Crystal	Symmetry	System	Theory	Remark	Result	lab value
PbFCl-type SrFBr	-	-	DFT (r2SCAN)	-	V/N 22.0 Å³ per atom	-
Ge1 Mg1 Mn1	P4/nmm	uniaxial strain ε = -1.5% along [001]	PET-OMat-S (machine-learned potential)	-	V/N 16.1 Å³ per atom	unstrained Ge1 Mg1 Mn1 (P4/nmm): volume 17.14 Å³/atom (diffraction)
ordered Hf<sub>0.5</sub>Ti<sub>0.5</sub>Si<sub>2</sub>	Amm2	uniaxial strain ε = +1.5% along [100]	DFT (PBE)	-	maximum first-shell Si–neighbour separation r<sub>max</sub> 2.793 Å; average strain perpendicular to the loading direction -0.420 %	-
GeSi3C4	Pmm2	-	DFT (r2SCAN)	-	computed energy band gap 0.00 eV	-
K2CuNiF6	P4mm	-	PBE+U	-	computed E<sub>CBM</sub> − E<sub>VBM</sub> over the mesh k-points only (may exceed the true E<sub>g</sub>, taken as 0 if below 0.1 eV) 0.00 eV	-
GaInN2	P4/mmm	-	DFT (PBE)	-	second-order elastic constant C<sub>44</sub> 137.8 GPa; Poisson's ratio from the Hill-averaged bulk and shear moduli 0.251; longitudinal acoustic velocity (polycrystalline average) 6.391 km s⁻¹; polycrystalline shear wave velocity 3.688 km s⁻¹; Debye characteristic temperature from elastic data 538.2 K	-
Pd2Ge	P63/mmc	at 2.5 GPa	rSCAN	-	DOS near E<sub>F</sub> (about ±0.2 eV) 0.456 states/eV per atom	-
fcc iridium	Fm-3m	ε<sub>biax</sub> = +1.5% in the (111) plane	LAK	-	DOS near E<sub>F</sub> (about ±0.2 eV) 0.935 states/eV per atom; mean carrier speed at the Fermi energy 7.737 10⁵ m/s; strain energy per atom 13.71 meV per atom; mean in-plane stress σ<sub>∥</sub> (positive = tensile) 9.810 GPa	-
Ge1 O7 Sc2 Si1	Cm	ε<sub>biax</sub> = +1.6% in the (001) plane	PET-OMat-S (machine-learned potential)	-	strain energy per atom 3.552 meV per atom; mean in-plane stress σ<sub>∥</sub> (positive = tensile) 2.896 GPa	-
ordered Mg<sub>0.6</sub>Zn<sub>0.4</sub>S	Immm	uniaxial strain ε = -2% along [010]	HSE06@PBE	-	computed energy band gap 2.24 eV	-
β-tin(IV) nitride	-	-	SevenNet-l3i5 (machine-learned potential)	-	second-order elastic constant C<sub>44</sub> 31.48 GPa	-
TiNb3Rh6Al2	P-3m1	-	DFT (PBEsol)	-	formation energy -0.61 eV atom⁻¹	-
Fe1 O4 Rh2	I4<sub>1</sub>/amd	-	DFT (r2SCAN)	-	magnetic moment 0.57 μ_B/atom	-
Ag1 Al1 Cu1 Ni1	F-43m	-	SevenNet-0 (machine-learned potential)	-	formation energy -0.16 eV atom⁻¹	-
C1 N1 Th1	C2/m	ε<sub>biax</sub> = +2% in the (100) plane	DFT (PBEsol)	-	min. optical phonon freq. at Γ (imag. as negative) 94.04 cm⁻¹; average ε<sub>∞</sub> 7.425; polarization-averaged long-wavelength refractive index 2.725	-
TiSn3S4Se4	C2/m	-	PET-OMat-S (machine-learned potential)	-	V/N 25.2 Å³ per atom	-
ordered Rb<sub>0.5</sub>Li<sub>0.5</sub>Ta<sub>0.5</sub>Nb<sub>0.5</sub>O<sub>3</sub>	R3m	-	DFT (r2SCAN)	-	computed min. direct gap 3.018 eV	-
Cd4 Hg2 S1 Te5	P3m1	uniaxial strain ε = -2% along [0001]	MACE-MPA-0 (machine-learned potential)	-	strain energy per atom 2.081 meV per atom; tension-positive uniaxial stress -0.929 GPa	-
Pd1 Pt1 Si2	Pm	-	PET-OMat-S (machine-learned potential)	-	bulk modulus K 159 GPa	-
AlWN2	Imm2	on the lattice of VWN2	DFT (PBEsol)	-	DOS near E<sub>F</sub> (about ±0.2 eV) 0.340 states/eV per atom; mean carrier speed at the Fermi energy 3.631 10⁵ m/s	-
YNbO<sub>4</sub> (yttrium niobate)	P2<sub>1</sub>	ε<sub>biax</sub> = -2% in the (001) plane	DFT (r2SCAN)	-	electron effective mass 1.75 mₑ	-
ordered W<sub>0.5</sub>Mo<sub>0.5</sub>Se<sub>1.5</sub>Te<sub>0.5</sub>	-	two-dimensional crystal, ΔL/L<sub>0</sub> = +1.5% along the in-plane direction orthogonal to a shortest lattice vector, other dimensions clamped	DFT (PBEsol)	-	harmonic average of the effective mass of holes over crystal directions 0.571 mₑ; strain energy per atom 2.425 meV per atom; uniaxial stress as force per unit width (positive for tension) 1.640 N/m	-
NiO (nickel(II) oxide)	R-3m	ε<sub>biax</sub> = +2.4% in the (11-20) plane	DFT (PBEsol)	-	V/N 8.9 Å³ per atom	unstrained NiO (Fm-3m): volume 9.12 Å³/atom (diffraction)
Li4NCl	R-3m	-1% biaxial strain in the (0001) plane	WC	doubtful	harmonic average of the effective mass of holes over crystal directions 0.955 mₑ	-
Rb2PtF6	P-3m1	-	DFT (PBE)	-	min. optical phonon freq. at Γ (imag. as negative) 49.93 cm⁻¹; average ε<sub>∞</sub> 2.328; polarization-averaged long-wavelength refractive index 1.526; optical anisotropy Δn (n<sub>e</sub> − n<sub>o</sub>) -0.039	refractive index 1.542 (powder, at 589 nm, in the basal plane, grain immersion in white light)
Ag1 Cu1 In2	Pmmm	-	DFT (PBE)	-	DOS near E<sub>F</sub> (about ±0.2 eV) 0.307 states/eV per atom; mean carrier speed at the Fermi energy 10.38 10⁵ m/s	-
Cl6 Cu1 Rb2 Y1	Fm-3m	-	DFT (PBEsol)	-	D<sub>calc</sub> 3.388 g cm⁻³; average nearest-neighbor distance 2.716 Å; unit-cell edge length a 10.17 Å; ⟨d<sub>NN</sub>⟩ (Y site, 6-fold coordination) 2.603 Å	-
Nb3Ga2	P4/mbm	on the lattice of Zr3Ga2	DFT (PBEsol)	-	DOS near E<sub>F</sub> (about ±0.2 eV) 0.479 states/eV per atom	-
zinc-blende aluminum arsenide	-	-	DFT (LDA)	-	computed energy band gap 1.32 eV	band gap 2.23 eV (sphalerite, 298 K)
Zn<sub>2</sub>As<sub>2</sub>O<sub>7</sub> (zinc pyroarsenate)	C2/m	+2.4% biaxial strain in (010), no Poisson relaxation	DFT (PBE)	-	electron effective mass 0.26 mₑ	-
Al1 Cu1 Ti2	Pmmm	-	PET-MAD-S 1.6 (machine-learned potential)	without LO-TO splitting	top zone-centre optical mode 346 cm⁻¹	-
C1 Ge2 Si1	P-4m2	+2% biaxial strain in (001), no Poisson relaxation	GFN1-xTB (tight binding)	-	DOS near E<sub>F</sub> (about ±0.2 eV) 0.085 states/eV per atom; strain energy per atom 9.414 meV per atom; mean in-plane stress σ<sub>∥</sub> (positive = tensile) 4.074 GPa	-